Calculated properties

Nb5Au3 intermetallic [P4/mmm]
functional: DFT-PBEsol
density: 12.79 g/cm³
mean distance to the nearest neighbour: 2.789 Å
lattice constant a: 2.789 Å
lattice constant c: 17.61 Å
mean distance from the Nb site to its 12 nearest neighbours: 2.909 Å

HgZn3S3Te [P3m1]
functional: Stillinger-Weber (force field)
bulk modulus: 96 GPa

AgCoO2 (silver cobalt oxide) [R-3m]
functional: DFT-PBEsol
density: 7.960 g/cm³
mean distance to the nearest neighbour: 2.074 Å
lattice constant a: 2.801 Å
lattice constant c: 18.31 Å
mean distance from the Ag site to its 6 nearest neighbours: 2.631 Å
observed: a = 2.873, c = 18.336 Å (3-layer polytype, powder)

ScCu intermetallic [Pm-3m], keeping the ScAg lattice
functional: DFT-PBEsol
elastic constant C44: 32.00 GPa
Poisson's ratio (Hill average): 0.242
longitudinal speed of sound in a polycrystal: 4.310 km/s
transverse speed of sound in a polycrystal: 2.513 km/s
elastic Debye temperature: 309.1 K

Hg2Zn3Te5 [I-4m2], +3% biaxial strain in the (001) plane
functional: DFT-PBEsol
volume: 31.2 Å³ per atom

C6Cl2N2S4 [P21/c]
functional: r2SCAN+D3(BJ)
lattice constant a: 3.823 Å
lattice constant b: 7.920 Å
lattice constant c: 15.47 Å
density: 2.132 g/cm³
mean distance to the nearest neighbour: 1.490 Å
β of the conventional cell: 95.95 °
observed: a = 3.85, b = 7.958, c = 15.528 Å (293 K, X-ray diffraction, on the paper's own axes)

Sb2S2Se [Immm]
functional: MVS
remark: doubtful
onset of strong absorption (10 per μm): 0.820 eV

silver nickel lead oxide (Ag2NiPbO4) [P2/m], keeping the Na2NiPbO4 lattice
functional: DFT-HSE06
largest spin moment on one atom: 1.725 μB

MoWCoNi2Si4 [C2], C2 chemical order, 0% hetero-pairs
functional: r2SCAN+rVV10
formation energy: -0.07 eV per atom

copper molybdenum selenide (CuMoSe4) [P-1], P-1 chemical order, 67% hetero-pairs
functional: DFT-HSE06
calculated band gap: 0.00 eV

ZnScAlSe2Te2 [C2]
functional: PET-MAD-S 1.6 (machine-learned potential)
lowest optical phonon at the zone centre (negative if imaginary): 60.43 cm⁻¹

sodium scandium telluride (NaScTe2) [P63/mmc]
functional: DFT-PBEsol
bulk modulus: 36 GPa

platinum palladium nickel germanide (PtPd2NiGe4) [Pm]
functional: WC
remark: doubtful: it includes the strain energy of another functional's geometry
formation energy: -0.47 eV per atom

Sc5SeTe4 [R-3m]
functional: WC
calculated band gap: 0.00 eV

zinc-blende ZnSe [F-43m], shear strain of +3.6% between the [110] and [001] directions
functional: DFT-HSE06
calculated band gap: 2.23 eV
observed: unstrained ZnSe (cubic, F-43m): band gap 2.67 eV (300 K)

In4SiO8 [C2/m], P = 16 GPa
functional: mBJ
calculated smallest direct gap: 3.685 eV

MgPb3S4 [C2/m]
functional: rSCAN
mean electron effective mass: 0.27 electron masses

cobalt nickel aluminum germanide (Co3Ni3Al5Ge) [Cmm2]
functional: MACE-MPA-0 (machine-learned potential)
volume: 11.9 Å³ per atom

ZrW2SeS5 [Cm]
functional: r2SCAN+rVV10
density of states within about 0.2 eV of the Fermi level: 0.580 states/eV per atom

molybdenum arsenide (Mo2As3) [C2/m]
functional: DFT-r2SCAN
volume: 17.4 Å³ per atom

lead barysilite (Pb3Si2O7)
functional: DFT-PBEsol
lowest optical phonon at the zone centre (negative if imaginary): 22.21 cm⁻¹

InGa2NAsP [Pm], Pm chemical order, 56% hetero-pairs
functional: rMS-RPBEl
remark: doubtful: it includes the strain energy of another functional's geometry
formation energy: -0.13 eV per atom

Li4HF3 [Pm-3m], +1.5% uniaxial strain along [111], other dimensions held
functional: TPSSh
calculated band gap: 8.24 eV

Sn2STe [Amm2]
functional: DFT-HSE06
calculated band gap: 0.39 eV